{"compound": "Si4CGe3", "space_group": "Cm", "system": "(010) surface, 7.3 Å film", "method": "GGA-PBEsol", "electronic DOS in a window of about ±0.2 eV centered on the Fermi energy [states/eV per atom]": 0.210}
{"compound": "fcc Co", "method": "WC", "electronic DOS in a window of about ±0.2 eV centered on the Fermi energy [states/eV per atom]": 1.135, "average band velocity magnitude at EF [10⁵ m/s]": 3.763, "spin polarisation of the electronic states near the Fermi level [%]": -72.45, "largest local magnetic moment (spin contribution) [μB]": 1.646, "expt.": "Co (cubic close-packed (fcc), nanocrystalline, Fm-3m): ordered moment 1.8 μB (film, 21.6 nm, for Co, 300 K, SQUID magnetometry)"}
{"compound": "B20 NiSi(001) surface", "space_group": "P2₁3", "system": "t_film = 8.9 Å", "method": "vdW-DF2", "electronic DOS in a window of about ±0.2 eV centered on the Fermi energy [states/eV per atom]": 0.316}
{"compound": "AgCuIn6", "space_group": "C2/m", "system": "(110) surface, 7.8 Å film", "method": "GGA-PBE", "electronic DOS in a window of about ±0.2 eV centered on the Fermi energy [states/eV per atom]": 0.415}
{"compound": "LaCo₂GeSi(100) surface", "space_group": "I4mm", "system": "t_film = 8.0 Å", "method": "GGA-PBE", "electronic DOS in a window of about ±0.2 eV centered on the Fermi energy [states/eV per atom]": 0.724}
{"compound": "ZnGePAs(112̄0) surface", "space_group": "R3m", "system": "t_film = 6.0 Å", "method": "WC", "electronic DOS in a window of about ±0.2 eV centered on the Fermi energy [states/eV per atom]": 0.419}
{"compound": "Nb₂WMo₃ intermetallic", "space_group": "Cmm2", "system": "(010)-oriented surface, t_film = 4.5 Å", "method": "GGA-PBEsol", "electronic DOS in a window of about ±0.2 eV centered on the Fermi energy [states/eV per atom]": 1.079}
{"compound": "IrRhNiAl₃ intermetallic", "space_group": "P4mm", "system": "(110)-oriented surface, t_film = 6.3 Å", "method": "GGA-PBE", "electronic DOS in a window of about ±0.2 eV centered on the Fermi energy [states/eV per atom]": 0.453}
{"compound": "3R-Nb₂CS₂", "system": "two-dimensional structure, 2-layer slab", "method": "vdW-DF-C09", "electronic DOS in a window of about ±0.2 eV centered on the Fermi energy [states/eV per atom]": 0.305}
{"compound": "LiCu₂Sn intermetallic", "space_group": "P6₃/mmc", "system": "(101̄0)-oriented surface, t_film = 3.6 Å", "method": "DFT-LDA", "electronic DOS in a window of about ±0.2 eV centered on the Fermi energy [states/eV per atom]": 0.407}
{"compound": "HfZrCN(110) surface", "space_group": "P4/mmm", "system": "t_film = 9.2 Å", "method": "GGA-PBE", "electronic DOS in a window of about ±0.2 eV centered on the Fermi energy [states/eV per atom]": 0.183}
{"compound": "PdAuSn2", "system": "(10-10) film, about 15 Å thick, with Bi for the outermost Sn", "method": "DFT-LDA", "remark": "doubtful", "electronic DOS in a window of about ±0.2 eV centered on the Fermi energy [states/eV per atom]": 0.512}
{"compound": "hcp Ni", "space_group": "P63/mmc", "method": "r²SCAN", "electronic DOS in a window of about ±0.2 eV centered on the Fermi energy [states/eV per atom]": 1.635, "spin polarisation of the electronic states near the Fermi level [%]": -82.43, "largest local magnetic moment (spin contribution) [μB]": 0.737, "expt.": "Ni (Fm-3m): ordered moment 0.62 μB (for Ni, neutron scattering)"}
{"compound": "TiZrNTe₂", "space_group": "R3m", "system": "two-dimensional structure, 3-layer slab", "method": "optB88-vdW", "electronic DOS in a window of about ±0.2 eV centered on the Fermi energy [states/eV per atom]": 0.408}
{"compound": "PtCu3", "space_group": "Pm-3m", "system": "(111) surface, 6.5 Å film", "method": "GGA-PBE", "remark": "doubtful", "electronic DOS in a window of about ±0.2 eV centered on the Fermi energy [states/eV per atom]": 0.435}
{"compound": "ZrWC₂ (zirconium tungsten carbide)", "space_group": "P6̄m2", "system": "(112̄0)-oriented surface, t_film = 7.6 Å", "method": "GGA-PBEsol", "electronic DOS in a window of about ±0.2 eV centered on the Fermi energy [states/eV per atom]": 0.516}
{"compound": "CoPdSi₂ (cobalt palladium silicide)", "space_group": "P2₁", "system": "(100)-oriented surface, t_film = 9.3 Å", "method": "r²SCAN", "electronic DOS in a window of about ±0.2 eV centered on the Fermi energy [states/eV per atom]": 0.428}
{"compound": "NbSSe", "space_group": "P3̄m1", "system": "two-dimensional structure, 2-layer slab", "method": "PBE+D3(BJ)", "electronic DOS in a window of about ±0.2 eV centered on the Fermi energy [states/eV per atom]": 0.869}
{"compound": "MnFe intermetallic", "space_group": "P4/mmm", "system": "(110)-oriented surface, t_film = 10.3 Å", "method": "GGA-PBEsol", "remark": "doubtful", "electronic DOS in a window of about ±0.2 eV centered on the Fermi energy [states/eV per atom]": 1.628}
{"compound": "fcc La(001) surface", "space_group": "Fm3̄m", "system": "t_film = 7.7 Å", "method": "r²SCAN", "electronic DOS in a window of about ±0.2 eV centered on the Fermi energy [states/eV per atom]": 1.325}
{"compound": "WMo2", "space_group": "P-3m1", "method": "r²SCAN", "electronic DOS in a window of about ±0.2 eV centered on the Fermi energy [states/eV per atom]": 0.497, "average band velocity magnitude at EF [10⁵ m/s]": 8.125}
{"compound": "L12 TaCo₃(111) surface", "system": "t_film = 6.2 Å", "method": "GGA-PBE", "electronic DOS in a window of about ±0.2 eV centered on the Fermi energy [states/eV per atom]": 1.685}
{"compound": "HfTaSi", "space_group": "Pnma", "system": "(010) surface, 5.4 Å film", "method": "optB88-vdW", "electronic DOS in a window of about ±0.2 eV centered on the Fermi energy [states/eV per atom]": 0.914}
{"compound": "TiN (titanium nitride)", "system": "(110)-oriented surface, t_film = 4.5 Å", "method": "GGA-PBE", "electronic DOS in a window of about ±0.2 eV centered on the Fermi energy [states/eV per atom]": 0.574}